Simulation summary

Task: estimate the BLYP result for hexagonal In2 O3 (space group P6_3/mmc, #194).
Answer: volume per atom 15 A^3/atom
Experiment gives In2 O3 (R-3c) a volume of 12.61 Å³/atom (diffraction).

Task: estimate the SevenNet-0 (machine-learned potential) result for trigonal Al2 Ge2 Mg1 (space group P-3m1, #164).
Answer: lowest ω_opt(Γ) (< 0 if imaginary) 67.58 cm^-1

Q: What does RPA@r²SCAN give for cubic Cd2 Si1 (space group Fm-3m, #225)?
A: The formation energy from the elements is 0.2 eV per atom.

Task: estimate the PBEsol+SOC result for trigonal Be5 Cd1 S4 Te2 (space group P3m1, #156) (remark: doubtful: it includes the strain energy of another functional's geometry).
Answer: formation energy from the elements -0.6 eV per atom

Q: What does DFT-LDA give for SiSn (space group P63mc) (-0.5% biaxial strain in the (0001) plane)?
A: The theoretical minimum vertical band gap is 0.329 eV.

Q: What does PET-OMAD-S (machine-learned potential) give for cubic Mo1 Nb1 (space group Fd-3m, #227)?
A: The incompressibility is 203 GPa.

Task: estimate the r²SCAN result for rutile IrO2 (uniaxial strain ε = +1% along [100]).
Answer: lowest ω_opt(Γ) (< 0 if imaginary) 180.2 cm^-1

Task: estimate the r²SCAN-L result for orthorhombic Au3 Pt1 (space group Pmmm, #47).
Answer: density of states N(E) averaged over approximately EF ± 0.2 eV 0.361 states/eV per atom and mean Fermi velocity ⟨vF⟩ 7.766 10⁵ m/s

Task: estimate the GGA-PBEsol result for orthorhombic Ag2 Sn1 Te3 (space group Cmc2_1, #36).
Answer: lowest ω_opt(Γ) (< 0 if imaginary) 19.80 cm^-1

Q: What does GGA-PBEsol give for MgBe3S2Te2 (space group R3m)?
A: The me* is 0.38 m_0.

Q: What does HLE17 give for monoclinic Cd1 F1 O2 Sb1 (space group P2_1/m, #11)?
A: The harmonic mean of the directional hole effective masses is 1.112 m_0.

Task: estimate the HSE result for tetragonal B1 Pd2 (space group I4/mcm, #140).
Answer: density of states N(E) averaged over approximately EF ± 0.4 eV 0.294 states/eV per atom and max. Γ phonon freq. (computed cell) 247.6 cm^-1

Q: What does GGA-PBEsol give for trigonal La1 Pd1 Pt2 Si2 (space group P-3m1, #164) (remark: without LO-TO splitting)?
A: The highest-frequency Γ mode without LO–TO splitting is 326 cm^-1.

Task: estimate the OFR2 result for cubic Cu4 In1 Sc1 (space group F-43m, #216).
Answer: density of states N(E) averaged over approximately EF ± 0.2 eV 0.106 states/eV per atom

Task: estimate the GGA-PBEsol result for MnRuAs4 (space group P2/m).
Answer: lowest ω_opt(Γ) (< 0 if imaginary) 118.1 cm^-1

Q: What does GGA-PBEsol give for Ba2HfOS3 (space group Immm)?
A: The me* is 0.56 m_0.